[GGA-PBEsol] Ga2AlBP4 (space group Pm), (001) biaxial strain, ε = -4.5%: a-axis lattice constant = 5.826 Å, unit cell dimension b = 3.489 Å, length of lattice vector c = 6.576 Å, mass density = 3.740 g/cm3, mean nearest-neighbor separation = 2.125 Å, shortest Al nearest-neighbour distance = 2.273 Å
[PBE+U] Co2Zn2Nb2O9 (space group P-3c1): a-axis lattice constant = 5.252 Å, length of lattice vector c = 14.34 Å
[GGA-PBEsol] HfZr3Ti2N6 (space group Cm), (001) biaxial strain, ε = +1%: a-axis lattice constant = 10.50 Å, unit cell dimension b = 3.175 Å, length of lattice vector c = 8.870 Å, mass density = 7.878 g/cm3, mean nearest-neighbor separation = 2.185 Å, shortest Ti nearest-neighbour distance = 2.102 Å
[rev-vdW-DF2] AlBN2 (space group Pmmn), external pressure of 6 GPa: a-axis lattice constant = 2.756 Å, unit cell dimension b = 4.965 Å, length of lattice vector c = 5.061 Å, mass density = 3.156 g/cm3, mean nearest-neighbor separation = 1.559 Å, shortest N nearest-neighbour distance = 1.463 Å
[GGA-PBE] Pd4GeSi3 (space group Pm), +2% uniaxial deformation along [100]: a-axis lattice constant = 5.801 Å, unit cell dimension b = 3.424 Å, length of lattice vector c = 6.240 Å, mass density = 7.805 g/cm3, mean nearest-neighbor separation = 2.480 Å, shortest Ge nearest-neighbour distance = 2.547 Å
[GGA-PBE] Pr2MnIr5B2 (space group P4/mbm): a-axis lattice constant = 9.831 Å, length of lattice vector c = 3.216 Å
[r2SCAN meta-GGA] Sr2NiWO6 (space group I4/m): a-axis lattice constant = 5.556 Å, length of lattice vector c = 7.954 Å, mass density = 6.949 g/cm3, mean nearest-neighbor separation = 2.074 Å [experiment: a = 5.557, c = 7.913 Å (diffraction); Sr2NiWO6 (tetragonal double perovskite, I4/m): density 6.97 g/cm³ (powder, nanostructure, 292 K, X-ray density, nanocrystalline, 49 nm crystallites, XRD Rietveld refinement)]
[GGA-PBE] Tb3Cr3Ag (space group Pnma): a-axis lattice constant = 17.35 Å, unit cell dimension b = 3.519 Å, length of lattice vector c = 10.01 Å